First-principles data

compound & space group & case & expt. & method & remark & result \\
\hline
ZrSe3 & P21/m & - & volume = 23.74 Å³/atom (diffraction) & DFT (PBE) & - & volume per atom 27 Å3/atom \\
K2AgIn3Se6 & C2/c & cell and ions relaxed in r2SCAN+rVV10 & - & HLE17 & - & computed direct band gap 1.79 eV \\
B-type samaria & - & - & formation enthalpy = -437.9 kcal/mol (monoclinic, 298 K) & rev-vdW-DF2 & - & heat of formation -3.6 eV per atom \\
L21 Pd2TiSn & - & - & - & HSEsol & - & magnetization M 0.0 μB per atom \\
LiIO3 & P63 & - & refractive index = 1.883 (hexagonal, at 633 nm), size of the birefringence = 0.15 (α, single crystal, approximate, no - ne) & PBE0 & of the electrons alone, at long wavelengths & refractive index n 1.78; optical birefringence 0.127 \\
CuSe3Br & Pmna & - & - & MS2 & - & C33 46.5 GPa; C44 13.5 GPa; C66 6.1 GPa \\
γ′-Ni3Al & Pm-3m & - & C44 = 125.8 GPa (cubic, single crystal) & B3LYP & - & C33 230 GPa; C44 119 GPa; C66 119 GPa \\
alpha-SrSiO3 & C2/c & - & a = 12.305, b = 7.129, c = 10.861 Å (single crystal, single-crystal diffraction, on the paper's own axes) & DFT (r2SCAN) & - & lattice constant a 12.346 Å; b lattice parameter 7.152 Å; length of lattice vector c 10.892 Å; β angle 111.61 degrees \\